Simulation summary

Formula; Space group; System; observed; Method; V/N [A^3/atom]
Ti2Ta3W2N8; P63/mmc; -; -; r²SCAN; 10.7
Bi8Ti16O43; P1; -; -; r²SCAN; 12.5
monoclinic Cs20IrAs3S16F8; Cm; -; -; r²SCAN; 36.5
Co2Ge3SbO12; P21; -; -; r2SCAN+U; 9.4
triclinic Sb3AtI9Br5Cl18; P1; -; -; rev-vdW-DF2; 33.7
cubic TcP; P213; no spin; -; r²SCAN; 13.8
yavapaiite-type BaMo(PO4)2; -; -; volume 14.06 Å³/atom (diffraction); r2SCAN+U; 14.2
orthorhombic KAlTeSe; Fmmm; -; -; r2SCAN+rVV10; 28.9